Simulation summary

Formula; Symmetry; Theory; Remark; Result; experimental value
monoclinic BaAsH; P2₁/m, #11; HSE; -; "calculated min. direct gap 1.26 eV; bandgap calculated with spin–orbit coupling (SOC) 1.02 eV; calculated direct band gap with SOC 1.14 eV"; -
tetragonal Ca₂SiB₂O₇; P4̄2₁m, #113; HSE; -; "calculated min. direct gap 7.86 eV; bandgap calculated with spin–orbit coupling (SOC) 7.72 eV"; -
Cs4TcSiS6; P1; r²SCAN+rVV10; -; calculated min. direct gap 1.12 eV; -
monoclinic CrGa₂NiO₆; C2/c, #15; HSE; -; calculated min. direct gap 1.38 eV; -
C14H12Br2S3; P21212; HSE; -; "calculated min. direct gap 4.52 eV; bandgap calculated with spin–orbit coupling (SOC) 4.50 eV"; -
triclinic TiSrCsBr₆; P1, #1; HSE; -; calculated min. direct gap 2.66 eV; -
Rb2SrCaAs2; P-4m2; HSE; -; "calculated min. direct gap 1.94 eV; bandgap calculated with spin–orbit coupling (SOC) 1.77 eV"; -
monoclinic ZnN₄H₈Cl₂; C2/m, #12; HSE; -; "calculated min. direct gap 6.56 eV; bandgap calculated with spin–orbit coupling (SOC) 6.38 eV"; -
hexagonal CuCs₅P₂; P6₃/mmc, #194; HSE; -; "calculated min. direct gap 1.19 eV; bandgap calculated with spin–orbit coupling (SOC) 0.76 eV"; -
cubic Hg₃Te₂Cl₂; I2₁3, #199; GW (G₀W₀@r²SCAN); -; "calculated min. direct gap 3.17 eV; Z(VBM) 0.75; Z factor at the conduction band edge 0.79; bandgap calculated with spin–orbit coupling (SOC) 3.06 eV; calculated direct band gap with SOC 3.06 eV"; smallest direct gap 2.82 eV (295 K, absorption edge), band gap 2.6 eV
TlAuUSe3; Cmcm; HSE; -; calculated min. direct gap 1.93 eV; -
triclinic C₁₄H₁₂O₂; P1̄, #2; HSE; -; "calculated min. direct gap 4.25 eV; bandgap calculated with spin–orbit coupling (SOC) 4.19 eV"; -
triclinic TcCu₂KCl₈; P1̄, #2; HSE; -; calculated min. direct gap 1.00 eV; -
monoclinic OsCs₂H₇; C2/c, #15; HSE; -; calculated min. direct gap 2.28 eV; -
NdAuO3; Pbcm; r²SCAN; 4f levels left out; "calculated min. direct gap 2.33 eV; bandgap calculated with spin–orbit coupling (SOC) 2.27 eV; calculated direct band gap with SOC 2.27 eV"; -
AgPO3; P21/c; HSE; -; "calculated min. direct gap 3.84 eV; bandgap calculated with spin–orbit coupling (SOC) 3.77 eV"; -
monoclinic MgAg₂Rb₂Br₆; C2/m, #12; HSE; -; "calculated min. direct gap 3.22 eV; bandgap calculated with spin–orbit coupling (SOC) 3.20 eV"; -
Na4PbGe2Se6; C2; HSE; -; "calculated min. direct gap 2.20 eV; bandgap calculated with spin–orbit coupling (SOC) 2.05 eV; calculated direct band gap with SOC 2.08 eV"; -
BaCdF4; Cmc21; HSE; -; "calculated min. direct gap 6.30 eV; bandgap calculated with spin–orbit coupling (SOC) 5.94 eV"; -
cubic SrGeF₆; Fm3̄m, #225; HSE; -; "calculated min. direct gap 8.69 eV; bandgap calculated with spin–orbit coupling (SOC) 8.68 eV"; -
orthorhombic VBaS₃; Cmc2₁, #36; HSE; -; calculated min. direct gap 1.96 eV; -
orthorhombic Cu₂K₃O₄; Cmcm, #63; r²SCAN; -; calculated min. direct gap 0.58 eV; -
monoclinic Ni₃Rb₂F₈; C2/m, #12; HSE; -; calculated min. direct gap 5.98 eV; -
orthorhombic GaMnYO₅; Pbam, #55; HSE; -; calculated min. direct gap 3.48 eV; -
orthorhombic ZnCuRbSe₂; Cmme, #67; HSE; -; "calculated min. direct gap 3.05 eV; bandgap calculated with spin–orbit coupling (SOC) 2.95 eV"; -
triclinic Zn₃(HPO₄)(SeO₃)₂·H₂O; P1̄, #2; HSE; -; "calculated min. direct gap 6.19 eV; bandgap calculated with spin–orbit coupling (SOC) 6.15 eV"; -
orthorhombic AuK₅O₂I₂; Pbam, #55; r²SCAN+rVV10; -; "calculated min. direct gap 2.58 eV; bandgap calculated with spin–orbit coupling (SOC) 2.46 eV"; -
tetragonal ScMn₂S₄; P4₁, #76; HSE; -; calculated min. direct gap 1.30 eV; -
trigonal Am₆NiSi₂S₁₄; P3, #143; HSE; -; calculated min. direct gap 1.19 eV; -
RbPd2O3; R-3m; HSE; -; "calculated min. direct gap 2.15 eV; bandgap calculated with spin–orbit coupling (SOC) 1.75 eV; calculated direct band gap with SOC 2.14 eV"; -
Ca(PF6)F; P-1; HSE; -; "calculated min. direct gap 9.77 eV; bandgap calculated with spin–orbit coupling (SOC) 9.77 eV"; -
LiHg2Br5; P1; HSE; -; "calculated min. direct gap 3.10 eV; bandgap calculated with spin–orbit coupling (SOC) 2.99 eV; calculated direct band gap with SOC 3.01 eV"; -